Simulation summary

1T-VSe2 (ε_biax = +1.6% in the (0001) plane, all other strains zero) was studied in rVV10 (remark: without LO-TO splitting), where its maximum zone-center phonon frequency (no LO-TO splitting) equals 291 cm^-1.

Within LDA, Sn5S4Se (R-3m) (remark: without LO-TO splitting) is found to have a maximum zone-center phonon frequency (no LO-TO splitting) of 226 cm^-1.

Within HSE06, trigonal HfCr2SiC4 (P3m1, #156) (remark: without LO-TO splitting) is found to have a maximum zone-center phonon frequency (no LO-TO splitting) of 745 cm^-1.

orthorhombic Mn5Ru (Cmmm, #65) was studied in r2SCAN (remark: doubtful: it relaxed to a cell whose proportions differ from the given one's by over 8%; without LO-TO splitting), where its maximum zone-center phonon frequency (no LO-TO splitting) equals 269 cm^-1.

TiPt6Pd (P4/mmm) (at 5 GPa) was studied in EAM (force field) (remark: without LO-TO splitting), where its maximum zone-center phonon frequency (no LO-TO splitting) equals 259 cm^-1.

Y3OsZn2 (P4/mmm) was studied in PBEsol (remark: without LO-TO splitting), where its maximum zone-center phonon frequency (no LO-TO splitting) equals 205 cm^-1.

hexagonal Sc2NbB6 (P6/mmm, #191) was studied in LDA (remark: without LO-TO splitting), where its maximum zone-center phonon frequency (no LO-TO splitting) equals 854 cm^-1.

Mg2Zn3Se5 (R3m) was studied in PBEsol (remark: without LO-TO splitting), where its maximum zone-center phonon frequency (no LO-TO splitting) equals 325 cm^-1.

rhombohedral YWN3 (R3c, #161) was studied in PBEsol (remark: without LO-TO splitting), where its maximum zone-center phonon frequency (no LO-TO splitting) equals 973 cm^-1.

C15 NbCr2 (Fd-3m, #227) was studied in SevenNet-l3i5 (machine-learned potential) (remark: without LO-TO splitting), where its maximum zone-center phonon frequency (no LO-TO splitting) equals 360 cm^-1.

Within PBEsol, monoclinic BeCdHgTe3 (Cm, #8) (remark: without LO-TO splitting) is found to have a maximum zone-center phonon frequency (no LO-TO splitting) of 443 cm^-1.

Within PET-OMAD-S (machine-learned potential), monoclinic Ag2HgSiSTe3 (Cm, #8) (remark: without LO-TO splitting) is found to have a maximum zone-center phonon frequency (no LO-TO splitting) of 507 cm^-1.

tetragonal TiRu2Ge (P4/mmm, #123) was studied in PET-OMAD-S (machine-learned potential) (remark: without LO-TO splitting), where its maximum zone-center phonon frequency (no LO-TO splitting) equals 263 cm^-1.

hexagonal La2O3 (P-3m1) was studied in PBEsol (remark: without LO-TO splitting), where its maximum zone-center phonon frequency (no LO-TO splitting) equals 439 cm^-1. As measured, it has a highest zone-centre phonon of 408 cm⁻¹ (single crystal, Raman spectroscopy).

Within r2SCAN, tetragonal LiBa4CuC2O10 (I-42m, #121) (ε_[100] = +1.5%, uniaxial) (remark: without LO-TO splitting) is found to have a maximum zone-center phonon frequency (no LO-TO splitting) of 1454 cm^-1.

Li2InGaO4 (I-4) (at 12 GPa) was studied in PBEsol (remark: without LO-TO splitting), where its maximum zone-center phonon frequency (no LO-TO splitting) equals 683 cm^-1.

trigonal LaCuS2 (P3m1, #156) (P = 2 GPa) was studied in r2SCAN (remark: without LO-TO splitting), where its maximum zone-center phonon frequency (no LO-TO splitting) equals 334 cm^-1.

Within PBEsol, orthorhombic Sr2Ni3 (Immm, #71) (remark: without LO-TO splitting) is found to have a maximum zone-center phonon frequency (no LO-TO splitting) of 232 cm^-1.

tetragonal Sr2HgO3 (I4/mmm, #139) was studied in PBEsol (remark: without LO-TO splitting), where its maximum zone-center phonon frequency (no LO-TO splitting) equals 469 cm^-1.

Within PBEsol, In2SnSTe2 (P3m1) (on the lattice of In2GeSTe2) (remark: without LO-TO splitting) is found to have a maximum zone-center phonon frequency (no LO-TO splitting) of 179 cm^-1.

Within HSE06, YV2Ge2 (I4/mmm) (remark: without LO-TO splitting) is found to have a maximum zone-center phonon frequency (no LO-TO splitting) of 308 cm^-1.

Within r2SCAN+D3(BJ)-ATM, cubic BaZrO3 (Pm-3m, #221) (applied [110]–[001] shear of +3%) (remark: without LO-TO splitting) is found to have a maximum zone-center phonon frequency (no LO-TO splitting) of 512 cm^-1. When unstrained BaZrO3 (cubic perovskite, Pm-3m) is measured, the highest zone-centre phonon is 516 cm⁻¹ (single crystal, infrared reflectivity with Kramers-Kronig analysis).

cubic AlAgCu4 (F-43m, #216) was studied in HSE06 (remark: without LO-TO splitting), where its maximum zone-center phonon frequency (no LO-TO splitting) equals 329 cm^-1.

orthorhombic Ca2IrRhN2 (Pmmm, #47) (in the unit cell of Sr2IrRhN2) was studied in r2SCAN (remark: without LO-TO splitting), where its maximum zone-center phonon frequency (no LO-TO splitting) equals 842 cm^-1.

hexagonal Ti5In (P-62m, #189) (ε_biax = +0.5% in the (0001) plane) was studied in HSE06 (remark: without LO-TO splitting), where its maximum zone-center phonon frequency (no LO-TO splitting) equals 268 cm^-1.

Within PBEsol, tetragonal NbVMo2 (P4/mmm, #123) (remark: without LO-TO splitting) is found to have a maximum zone-center phonon frequency (no LO-TO splitting) of 284 cm^-1.

Within PET-OMAD-S (machine-learned potential), trigonal RbCaSbI6 (P312, #149) (ε_biax = +0.75% in the (0001) plane) (remark: without LO-TO splitting) is found to have a maximum zone-center phonon frequency (no LO-TO splitting) of 181 cm^-1.

CsCl-type CoAl (applied [110]–[001] shear of +3.6%) was studied in HISS (remark: without LO-TO splitting), where its maximum zone-center phonon frequency (no LO-TO splitting) equals 381 cm^-1.

trigonal Zr3SeTe5 (P3m1, #156) (ε_biax = +1.6% in the (0001) plane) was studied in rVV10 (remark: without LO-TO splitting), where its maximum zone-center phonon frequency (no LO-TO splitting) equals 209 cm^-1.

tetragonal CaRuO4 (I41/a, #88) (ε_biax = +0.5% in the (001) plane) was studied in PBEsol (remark: without LO-TO splitting), where its maximum zone-center phonon frequency (no LO-TO splitting) equals 817 cm^-1.

tetragonal K2MnCl4Br2 (I4/mmm, #139) (ε_biax = +2.4% in the (001) plane) was studied in MACE-MPA-0 (machine-learned potential) (remark: without LO-TO splitting), where its maximum zone-center phonon frequency (no LO-TO splitting) equals 318 cm^-1.

tetragonal Au3AgCu2 (P4/mmm, #123) was studied in r2SCAN (remark: without LO-TO splitting), where its maximum zone-center phonon frequency (no LO-TO splitting) equals 190 cm^-1.